Simulation summary

Within rVV10, Sc2AlN3 [P-3m1] (+2% uniaxial strain along [11-20]) is found to have a V/N of 10.7 Å^3/atom.

CuAu-ordered AlGaAs2 [P-4m2] (-1% uniaxial strain along [100]) was studied in r2SCAN, where its V/N equals 22.7 Å^3/atom.

Within PET-OMat-S (machine-learned potential), R8 germanium (-2.25% biaxial strain in the (11-20) plane) is found to have a V/N of 21.0 Å^3/atom. Measurements on unstrained Ge (Fd-3m) find a volume of 22.64 Å³/atom (298 K, diffraction).

copper [Fm-3m] was studied in SevenNet-l3i5 (machine-learned potential), where its V/N equals 11.8 Å^3/atom. As measured, it has a volume of 11.50 Å³/atom (diffraction).

Within MACE-MPA-0 (machine-learned potential), TaNb3C2N2 [R-3m] (+0.8% biaxial strain in the (0001) plane) is found to have a V/N of 11.2 Å^3/atom.

Within EAM (force field), L12 Au3Ni (at 4 GPa) is found to have a V/N of 15.2 Å^3/atom.

Within PET-OMat-S+D3(BJ) (machine-learned potential), Cd5S3SeTe [Imm2] is found to have a V/N of 27.6 Å^3/atom.

Within r2SCAN, Ca3In [Fm-3m] (-2% biaxial strain in the (001) plane) is found to have a V/N of 32.2 Å^3/atom.

PbSn4Se5 [I4/mmm] (+2.25% uniaxial strain along [100]) was studied in PBEsol, where its V/N equals 26.9 Å^3/atom.

Within PBEsol, PbZn4Se5 [I4/mmm] is found to have a V/N of 20.6 Å^3/atom.

corundum-type Ti2O3 [R-3c] (+1% uniaxial strain along [0001]) was studied in PBE, where its V/N equals 10.6 Å^3/atom. In experiments on unstrained Ti2O3 (R-3c), the volume is 10.53 Å³/atom (diffraction).

zinc blende ZnSe was studied in MACE-MPA-0 (machine-learned potential), where its V/N equals 23.7 Å^3/atom. As measured, it has a volume of 22.76 Å³/atom (diffraction).

Within PBEsol, Ti7V [P-6m2] (+1% biaxial strain in the (0001) plane) is found to have a V/N of 16.4 Å^3/atom.

Within PBE+D3(BJ), AgBiPI [R3m] is found to have a V/N of 26.0 Å^3/atom.

Within PET-OMat-S (machine-learned potential), HZO [P-4m2] (-2% biaxial strain in the (001) plane) is found to have a V/N of 11.1 Å^3/atom.

Within SCAN, GaAlN2 [P3m1] is found to have a V/N of 10.9 Å^3/atom.

PbCdSeTe [Pmm2] was studied in PET-OMat-S (machine-learned potential), where its V/N equals 38.5 Å^3/atom.

Within GFN1-xTB (tight binding), CuAu-ordered InGaP2 (-1.5% biaxial strain in the (001) plane) is found to have a V/N of 23.7 Å^3/atom.

SnZn4O5 [Imm2] was studied in MACE-MPA-0 (machine-learned potential), where its V/N equals 13.6 Å^3/atom.

Within PET-OMAD-S+D3(BJ) (machine-learned potential), Hg3SeTe2 [P3m1] is found to have a V/N of 31.5 Å^3/atom.

red mercury(II) iodide was studied in rVV10, where its V/N equals 41.0 Å^3/atom. Experiment gives HgI2 (P42/nmc) a volume of 39.46 Å³/atom (diffraction).

Cd7Se2Te5 [R3m] was studied in PBE, where its V/N equals 34.4 Å^3/atom.

PtPdTe4 [P2/m] (+2% biaxial strain in the (001) plane) was studied in PET-MAD-S 1.6 (machine-learned potential), where its V/N equals 26.5 Å^3/atom.

Li2BiSbS4 [Pmma] (at 1.5 GPa) was studied in PBE, where its V/N equals 20.6 Å^3/atom.